Simulation summary

Within DD-r²SCANH with spin-orbit coupling, Cs2S2O7 (space group C2) is found to have a DD-r²SCANH Eg(min. direct) − Eg(fundamental) of 0.02 eV.
Within the RPA on formation and cohesion (on PBE's orbitals), NaCl-type NaH is found to have a RPA energy of formation ΔEf of -0.30 eV per atom and a cohesive energy E_coh from ACFDT-RPA of 1.98 eV per atom. Measurements on it find a formation enthalpy of -56.6 kJ/mol, or -0.293 eV/atom (NaCl type, 298 K) and a cohesive energy of 91.7 kcal/mol (atomization energy per formula unit).
monoclinic BaSc2F8 (space group C2) was studied in PBE0, where its calculated bandgap equals 9.71 eV.
tetragonal CaSO4 (space group I41/amd) was studied in DFT (r2SCAN), where its calculated density equals 3.05 g/cc, its energy relative to the most stable decomposition products equals 16 meV per atom and its cohesive energy equals 5.11 eV per atom. Measurements on CaSO4 (Cmcm) find a cohesive energy of 2887.8 kJ/mol (298.15 K, enthalpy of atomisation at 298 K). Measurements on CaSO4 (anhydrite, Cmcm) find a density of 3 g/cm³.
MnTi2GeO6 (space group R3) was studied in PBEsol+DMFT at 600 K, where its percentage of magnetic-ion-derived states at the poorer edge of the DMFT gap Eg, reported as 0 if Eg is zero or set by a wide band equals 0.0 % and its mean persistent Mn moment (DMFT) equals 4.8 Bohr magnetons.
double perovskite Ba2InSbO6 was studied in r²SCANh, where its calculated bandgap equals 2.64 eV.
Within r²SCAN+rVV10, orthorhombic MnCrS2Cl (space group Pnma) is found to have a calculated density of 3.65 g/cc, an energy relative to the most stable decomposition products of 144 meV per atom and a cohesive energy of 4.07 eV per atom.
Within r²SCAN+U, tetragonal LiCoO2 (space group I-42d) is found to have a highest magnetic moment on any atom of 2.76 Bohr magnetons, a Js of 0.00 T and a magnetic energy difference ΔE = E_other − EFM (lowest-energy other order) of -152 meV per magnetic atom.
Within DFT (r2SCAN), rhombohedral Sn (space group R-3m) (spin polarisation off) is found to have a calculated density of 4.79 g/cc, a cohesive energy of 3.10 eV per atom and a DOS at the Fermi level of 0.00 per eV per atom. When Sn (tetragonal, I41/amd) is measured, the cohesive energy is 3.14 eV per atom. When Sn (white, tetragonal, I41/amd) is measured, the density is 7.31 g/cm³ (298 K).
Within hybrid DFT (HSE06), Ta2O5 (space group C2) is found to have a calculated minimum vertical gap between the valence and conduction bands of 4.42 eV. Experimentally, Ta2O5 (Amm2) has a band gap of 4.0 eV (powder, diffuse reflectance).
Within DFT (r2SCAN), cubic CuS (space group F-43m) is found to have a calculated density of 4.61 g/cc, a cohesive energy of 3.70 eV per atom and a DOS at the Fermi level of 0.824 per eV per atom. Experimentally, CuS (P63/mmc) has a cohesive energy of 668 kJ/mol, or 3.46 eV per atom (heats of formation). Experimentally, CuS (covellite, P63/mmc) has a density of 4.682 g/cm³ (X-ray).
rhombohedral KLi6WO6 (space group R-3m) was studied in DFT (r2SCAN) (remark: the magnetic order is undecided), where its total magnetic moment per atom equals 0.07 Bohr magnetons per atom.
fluorite-type ScH2 (space group Fm-3m) was studied in DFT (PBE), where its formation energy from the elements equals -0.67 eV per atom. In experiments on ScH2 (Fm-3m), the formation enthalpy is -48 kcal/mol (from dissociation pressures).
Within DFT (r2SCAN), orthorhombic Sm3Tl5 (space group Cmcm) is found to have a formation energy from the elements of -0.48 eV per atom.
CsAuF4 (space group Immm) was studied in DFT (r2SCAN), where its cell volume per atom equals 18.9 A^3/atom.
Within hybrid DFT (HSE06), orthorhombic KSr2ScSe4 (space group Cmmm) is found to have a calculated minimum vertical gap between the valence and conduction bands of 2.61 eV.